Computed values

When FeWO4 (P2/c) is measured, the volume is 11.31 Å³/atom (diffraction).
Q: What does r²SCAN+U give for ferberite (iron(II) tungstate) (P2/c, monoclinic)?
A: The volume is 11.3 Å³/atom.

Task: estimate the r²SCAN result for Ba3AsAt3 (P21/m).
Answer: net magnetic moment 0.00 μB/atom

Task: estimate the r²SCAN+rVV10 result for Ba1 Ga2 Li2 (I4/mmm, tetragonal).
Answer: formation energy -0.34 eV/atom

Task: estimate the GGA-PBE result for C4 Re1 Sc3 (Immm, orthorhombic).
Answer: net magnetic moment 0.00 μB/atom

Task: estimate the HSEsol result for defect chalcopyrite cadmium thioaluminate (I-4, tetragonal).
Answer: formation energy -1.11 eV/atom

Task: estimate the a learned potential, which relaxed it where DFT didn't result for As2 Ba1 Rb4 (Pnma, orthorhombic).
Answer: volume, as a learned potential alone relaxes it 43.29 Å³ per atom, formation energy, as a learned potential alone relaxes it -0.557 eV per atom and energy above rivals, as a learned potential alone relaxes it 38 meV per atom

Q: What does r²SCAN give for In5 Ni1 Pd4 (P4/mmm, tetragonal)?
A: The volume is 17.0 Å³/atom.

Q: What does DD-RSH-CAM with spin-orbit coupling give for As2 Br1 Hg2 P1 (C2/c, monoclinic)?
A: The calculated band gap is 1.47 eV.